Computed values

According to DFT-PBEsol, Ti2FeZn3 (space group R-3m) (remark: doubtful) has an elastic constant C44 of 94.46 GPa, a highest zone-centre vibration of the computed cell of 376.8 cm⁻¹, a largest spin moment on one atom of 1.674 μB, a Poisson's ratio (Hill average) of 0.243, a longitudinal speed of sound in a polycrystal of 5.830 km/s and a transverse speed of sound in a polycrystal of 3.398 km/s.
At the MACE-MPA-0 (machine-learned potential) level, LaYBi2 (space group R-3m) (biaxially strained by -1% in the (10-10) plane) (remark: without LO-TO splitting) shows a highest zone-center phonon of 156 cm⁻¹.
At the HISS level, LiAgO (space group Cmmm) (remark: doubtful) shows a calculated band gap of 0.77 eV.
According to DFT-PBEsol, Zr4SiC2P (space group P-6m2) has a bulk modulus of 171 GPa.
At the DFT (r2SCAN) level, Pb2CdSnTe4 (space group R3m) (remark: without LO-TO splitting) shows a highest zone-center phonon of 129 cm⁻¹.
According to PET-OMat-S (machine-learned potential), Y2SnC (space group R-3m) has a shear modulus (Hill average) of 45.08 GPa, a Young's modulus (Hill average) of 112.2 GPa, an elastic constant C11 of 145.0 GPa, an elastic constant C12 of 39.03 GPa, an elastic constant C13 of 38.19 GPa and an elastic constant C33 of 137.4 GPa.
At the DFT-PBEsol level, HgAs2 (space group Fmmm) (remark: doubtful) shows a volume of 22.1 Å³ per atom.
At the DFT-PBEsol level, Ta3ZrW2 (space group P4/mmm) shows a lowest optical phonon at the zone centre (negative if imaginary) of 63.93 cm⁻¹.
According to DSH, Sc2GeSe4 (space group Fd-3m) has a calculated band gap of 1.35 eV.
At the DFT-PBEsol level, Y2ScCu2AgO6 (space group C2) (remark: doubtful) shows an electron effective mass of 0.72 electron masses.
In the lab, ZnMoO4 (wolframite, P2/c) shows a band gap of 3.22 eV. At the hybrid DFT (HSE06) level, zinc molybdenum oxide (space group I41/a) shows a calculated band gap of 3.05 eV.
At the TPSSh level, K2PbHfTe4 (space group P2/m) shows a calculated band gap of 0.88 eV.
At the DFT-PBEsol level, CaSnF6 (space group P312) (at 8 GPa) (remark: without LO-TO splitting) shows a highest zone-center phonon of 612 cm⁻¹.
Measurements on BN (hexagonal (layered), P63/mmc) find a smallest direct gap of 6.42 eV (film, 300 K, photocurrent excitation spectroscopy). According to mTASK, hexagonal boron nitride (+3.6% strain along [1-100], no Poisson relaxation) has a calculated smallest direct gap of 6.548 eV.
According to DFT (r2SCAN), Cs2PoI6 (space group I4/m) (+1.5% biaxial strain in the (001) plane) has a mean electronic relative permittivity of 4.408, a long-wavelength refractive index (mean over directions) of 2.100 and a birefringence (extraordinary less ordinary index) of 0.009.
According to r2SCAN+rVV10, TiRuCu4 (space group F-43m) (at the lattice parameters of TiAgCu4) has a density of states within about 0.2 eV of the Fermi level of 1.031 states/eV per atom.
At the DFT-PBEsol level, La4N2Te3 (space group C2/c) shows a lowest optical phonon at the zone centre (negative if imaginary) of 54.56 cm⁻¹.
According to BLYP, Ba2SrW2O9 (space group R-3m) (sheared by +1.12% between the [1-100] and [0001] axes) has an energy relative to the unstrained cell of 0.241 meV/atom and a shear stress of 0.468 GPa.
According to PET-OMAD-S (machine-learned potential), Cd3ZnSe2Te2 (space group Amm2) has a shear modulus (Hill average) of 15.94 GPa, a Young's modulus (Hill average) of 42.93 GPa, a Poisson's ratio (Hill average) of 0.347, a longitudinal speed of sound in a polycrystal of 3.445 km/s, a transverse speed of sound in a polycrystal of 1.668 km/s and an elastic Debye temperature of 180.5 K.
At the SOGGA level, VRuCu2 (space group P4/mmm) shows a bulk modulus of 227 GPa.
At the DFT-PBEsol level, RbInSbH (space group P3m1) (on the lattice of RbGaSbH) shows a lowest optical phonon at the zone centre (negative if imaginary) of 78.02 cm⁻¹.
At the HSE03 level, NaCu4P3 (space group R-3m) shows a density of states within about 0.2 eV of the Fermi level of 0.368 states/eV per atom.
At the HSEsol level, selenium monosulfide (space group P1) (ε_biax = +3% in the (010) plane, all other strains zero) shows a calculated smallest direct gap of 2.576 eV.
According to LDA (VWN), ordered W0.25Mo0.75N (space group P-3m1) has a density of states within about 0.2 eV of the Fermi level of 0.375 states/eV per atom.
According to DFT-PBEsol, La2Co4Bi3As (space group Amm2) has a lowest optical phonon at the zone centre (negative if imaginary) of 28.19 cm⁻¹.
At the r2SCAN+SOC level, ordered AlP0.2Sb0.8 (space group R3m) shows a formation energy of -0.31 eV per atom.
At the PET-MAD-S 1.6+D3(BJ) (machine-learned potential) level, Ge3H12GaN (space group R3m) shows a volume of 13.0 Å³ per atom.
According to DFT (r2SCAN), B3 magnesium selenide (biaxially strained by -0.8% in the (001) plane) has an energy relative to the unstrained cell of 0.528 meV/atom and a mean in-plane stress, positive in tension of -0.397 GPa.
At the DFT-PBEsol level, Pb2TeCl2 (space group P-3m1) shows an elastic constant C13 of 33.98 GPa, an elastic constant C33 of 33.82 GPa, an elastic constant C44 of 25.57 GPa, a Poisson's ratio (Hill average) of 0.343, a longitudinal speed of sound in a polycrystal of 2.819 km/s and a transverse speed of sound in a polycrystal of 1.377 km/s.
According to GAM, ordered Hf0.25Zr0.75O2 (space group P2/m) has a volume of 13.0 Å³ per atom.
At the hybrid DFT (HSE06) level, Al6Si5 (space group R-3c) (ε_biax = -2.4% in the (0001) plane, all other strains zero) shows a mean distance to the nearest neighbour of 2.421 Å, a shortest distance from Si to its first shell of neighbours of 2.352 Å and a longest distance from Si to its first shell of neighbours of 2.560 Å.
According to PBEsol+D3(BJ), ordered Mg0.5Zn0.5S (space group R3m) has a volume of 20.7 Å³ per atom.